According to DFT (r2SCAN), CaLuAg2 (No. 225) has a ΔEf of -0.25 eV per atom. At the DFT (r2SCAN) level, Ti2WAl2C4 (No. 187) shows a ΔEf of -0.51 eV per atom. As measured, WO2Br2 (phase not stated) has a formation enthalpy of -170.3 kcal/mol (298 K). According to r²SCAN+D4, WO2Br2 (tungsten dibromide dioxide) (No. 26) has a ΔEf of -1.55 eV per atom. According to DFT (PBE), LaNb4 (No. 129) (no spin) has a ΔEf of 0.12 eV per atom. In the lab, BiSCl (Pnma) shows a formation enthalpy of -207.5 kJ/mol (powder, 298 K, decomposition pressure measurements). According to r²SCAN+rVV10, BiSCl (bismuth sulfide chloride) (No. 164) has a ΔEf of -0.78 eV per atom. At the DFT (r2SCAN) level, Co2Ni3Al4 (C2/m) shows a ΔEf of -0.56 eV per atom. According to r²SCAN+rVV10, InTiSeBr5 (No. 3) has a ΔEf of -1.13 eV per atom. At the DFT (r2SCAN) level, BaBrCl (barium bromochloride) (No. 129) shows a ΔEf of -2.74 eV per atom. At the DFT (r2SCAN) level, Na9Li19Si7O28 (No. 1) shows a ΔEf of -2.44 eV per atom. At the r²SCAN+rVV10 level, ZrBiH (P-6m2) shows a ΔEf of -0.55 eV per atom. At the DFT (r2SCAN) level, AcSi2P2N7 (No. 31) shows a ΔEf of -1.23 eV per atom. At the r²SCAN+rVV10 level, sulvanite-type Cu3NbTe4 shows a ΔEf of -0.33 eV per atom. At the DFT (r2SCAN) level, Y4Ni2CdSn (No. 140) shows a ΔEf of -0.53 eV per atom. At the DFT (r2SCAN) level, LuCu2InO4 (No. 166) shows a ΔEf of -1.95 eV per atom. According to r²SCAN+rVV10, Ac2RuIn (No. 59) (no spin) has a ΔEf of -0.32 eV per atom. At the r²SCAN+rVV10 level, Al2SeS2 (No. 166) shows a ΔEf of -1.09 eV per atom. At the r²SCAN+rVV10 level, Li2PtPb (No. 216) shows a ΔEf of -0.49 eV per atom. According to DFT (r2SCAN), half-Heusler ZrCoSb (No. 216) has a ΔEf of -0.77 eV per atom. According to DFT (r2SCAN), Rb3Cu8S6 (No. 12) has a ΔEf of -0.61 eV per atom. According to r²SCAN+rVV10, Lu3InTe5 (No. 11) has a ΔEf of -1.31 eV per atom. According to r²SCAN+rVV10, BiCdO2Cl (No. 11) has a ΔEf of -1.40 eV per atom. At the DFT (r2SCAN) level, Ba2Sc3Rh9 (No. 71) shows a ΔEf of -0.40 eV per atom. According to DFT (r2SCAN), TlV6S8 (No. 147) has a ΔEf of -1.23 eV per atom. At the DFT (r2SCAN) level, Y3ThP4 (No. 12) shows a ΔEf of -1.85 eV per atom. At the DFT (r2SCAN) level, BaMgPt (No. 129) shows a ΔEf of -0.75 eV per atom. Experimentally, ZnMoO4 (P-1) has a formation enthalpy of -1.9687 eV/atom. At the r²SCAN+rVV10 level, ZnMoO4 (zinc molybdate) (No. 13) shows a ΔEf of -2.03 eV per atom. At the DFT (r2SCAN) level, ordered Cs0.5Na0.5MgH3 (No. 225) shows a ΔEf of -0.25 eV per atom. Measurements on LiOH·H2O (C2/m) find a formation enthalpy of -188.77 kcal/mol for LiOH(H2O) (single crystal, 298 K). According to rev-vdW-DF2, LiOH·H2O (C2/m) has a ΔEf of -1.35 eV per atom. At the DFT (r2SCAN) level, UNi4In (No. 216) shows a ΔEf of -0.24 eV per atom. According to DFT (r2SCAN), Mg15Os6As2H36 (Imm2) has a ΔEf of -0.43 eV per atom. At the DFT (r2SCAN) level, La2PtGe (No. 166) shows a ΔEf of -1.00 eV per atom. At the DFT (r2SCAN) level, ZrGa3 (No. 221) shows a ΔEf of -0.48 eV per atom.